Simulation summary

PET-OMAD-S (machine-learned potential) gives monoclinic wolframite NbO4Sc (+2% (001) biaxial strain, out-of-plane dimension fixed) a strain energy Es of 10.81 meV/atom and an avg. in-plane stress (+ = tension) of 7.177 GPa. PBE+D3(BJ) predicts that ordered In2S1.5Se1.5 [P2/m] has an E_f of -0.56 eV per atom. PBE predicts that As7Co12Y2 [P-6] has a cell parameter a of 9.355 Å and a unit cell dimension c of 3.728 Å. EAM (force field) gives hcp Ni [P63/mmc] an average volume per atom of 11.0 Å³/atom. In the lab, Ni (Fm-3m) shows a volume of 10.94 Å³/atom (293 K, diffraction). PBEsol gives InN3Sc2 [P-3m1] (remark: without LO-TO splitting) a highest-frequency Γ mode without LO–TO splitting of 615 cm⁻¹. PET-MAD-S 1.6 (machine-learned potential) gives SiTi [Fm-3m] a bulk modulus K of 121 GPa. PBEsol predicts that fluorite O2Ti has a conduction-band effective mass of 0.67 m_0. Experiment gives O2Ti (anatase, I41/amd) an electron mass of 1 m_e (smallest effective mass, slightly oxygen-deficient). PBE gives ordered Ga0.5Al0.5As0.5Sb0.5 [Pmm2] (under uniaxial strain of -2% in the [100] direction) an average volume per atom of 26.5 Å³/atom. PBEsol predicts that N5Sb3 [Cmcm] (under uniaxial strain of +2.4% in the [001] direction) has an average volume per atom of 13.9 Å³/atom. LDA predicts that ordered Ge0.25Si0.75C [Pmm2] (-2% biaxial strain parallel to (001)) has an average DOS within approximately ±0.2 eV of the Fermi level of 0.187 states/eV per atom, a strain energy Es of 11.63 meV/atom and an avg. in-plane stress (+ = tension) of -8.894 GPa. PET-MAD-S 1.6 (machine-learned potential) predicts that BiGa2N3 [Cm] has an E_f of 0.01 eV per atom. PBE+U predicts that Cs2F6LiMn [Fm-3m] has a net spin moment of 0.40 μ_B/atom. LAK predicts that WC-type NbN [P-6m2] (-3% biaxial strain in the (0001) plane) has a calculated band gap of 0.00 eV. When unstrained NbN (δ, cubic, Fm-3m) is measured, the band gap is 0 eV (a metal, no gap). PBE gives ordered Mg0.5Zn0.5Se0.25Te0.75 [Pmm2] (under +3.6% shear between [001] and [010]) a strain energy Es of 2.656 meV/atom and a tangential stress of 0.785 GPa. WC gives VSnTe4 [P-3m1] a net spin moment of 0.23 μ_B/atom. r2SCAN predicts that Al2C4Ta3Ti3 [P-3m1] (under +3% shear between [1-100] and [0001]) has an average DOS within approximately ±0.4 eV of the Fermi level of 0.293 states/eV per atom.